Computed values

1. tetra-auricupride (AuCu): DFT (LDA) cell volume per atom 14.0 Å³/atom; vs measured: volume 14.39 Å³/atom (diffraction)
2. Al₂GaP₃ in I-4m2, tetragonal, +1.6% uniaxial strain along [001]: r2SCAN+D3(BJ) harmonic mean of the directional hole effective masses 0.327 mₑ, E_strain 1.545 meV/atom, applied uniaxial stress (σ > 0 for tension) 1.572 GPa
3. AlIn₂N₃ in P3m1, trigonal: DFT (PBE) cell volume per atom 14.1 Å³/atom
4. diberyllium carbide in Fm-3m, cubic, at 20 GPa: DFT (PBE) calculated bandgap 1.21 eV
5. BGaP2 in P-4m2: DFT (PBEsol) D_calc 3.824 g/cm^3, nearest-neighbor distance averaged over all atoms 2.103 angstrom, lattice constant a 3.472 angstrom, lattice constant c 5.132 angstrom, average of the 4 shortest interatomic distances from the B site 2.041 angstrom
6. layered lithium cobalt dioxide, -1.2% biaxial strain in the (0001) plane: DFT (PBEsol) E_strain 3.354 meV/atom, mean in-plane normal stress in the tension-positive convention -5.345 GPa
7. Heusler GeLiPd₂: DFT (LDA) density of states within about 0.2 eV of the Fermi energy 0.436 states/eV per atom, mean Fermi velocity ⟨v_F⟩ 7.246 10⁵ m/s
8. NaCl-type lanthanum monoselenide: DFT (PBEsol) (remark: without LO-TO splitting) highest phonon wavenumber at q = 0 (without LO–TO splitting) 188 1/cm